- NiPS3 (nickel phosphorus trisulfide) (space group C2/m), (001) plane strained biaxially by -0.5%: LDA maximum local spin moment 0.944 μ_B [measured: unstrained NiPS3 (monoclinic layered honeycomb, C2/m): ordered moment 1.05 μB (for Ni, quoted from earlier experiment)]
- MnZnCr4O8 (space group I-4m2): r²SCAN maximum local spin moment 4.440 μ_B
- MnC2N2S2, 2D sheet: r2SCAN+rVV10 maximum local spin moment 1.058 μ_B
- CsMnBi (space group P4/nmm), on the lattice of RbMnBi: r²SCAN maximum local spin moment 4.275 μ_B [measured: CsMnBi (P4/nmm): ordered moment 4.33 μB (for Mn, at 8.5 K, by neutron diffraction, on a powder)]
- CrSBr (space group Pmmn), at 2 GPa: rev-vdW-DF2 maximum local spin moment 2.869 μ_B [measured: CrSBr (orthorhombic FeOCl-type, Pmmn) at ambient pressure: ordered moment 3.09 μB (for Cr, 1.8 K, neutron powder diffraction)]
- MnSe (manganese selenide) (space group P63/mmc), (10-10) plane strained biaxially by +1%: GGA-PBE maximum local spin moment 3.914 μ_B
- MnCdSSe (space group R3m), (0001) plane strained biaxially by +2%: r²SCAN maximum local spin moment 4.355 μ_B
- InGdOSe2 (space group P4/nmm): PBE+U maximum local spin moment 6.850 μ_B